According to CHGNet 0.3.0+D3(BJ) (machine-learned potential), a sheet of Al4TeSe2S (+3% biaxial strain in its plane) (remark: without LO-TO splitting) has a highest zone-center phonon frequency of 385 cm⁻¹.
As measured, LaNbO4 (monoclinic fergusonite, C2/c) has a highest zone-centre phonon of 803.4 cm⁻¹ (powder, 300 K, Raman spectroscopy). At the MACE-MPA-0 (machine-learned potential) level, LaNbO4 (P-4m2, tetragonal) (remark: without LO-TO splitting) shows a highest zone-center phonon frequency of 618 cm⁻¹.
According to DFT-PBEsol, D019 Ti3Ga (+1.5% [11-20] uniaxial strain) (remark: without LO-TO splitting) has a highest zone-center phonon frequency of 283 cm⁻¹.
At the PET-MAD-S 1.6 (machine-learned potential) level, TiN (+0.75% [111] uniaxial strain) (remark: without LO-TO splitting) shows a highest zone-center phonon frequency of 529 cm⁻¹.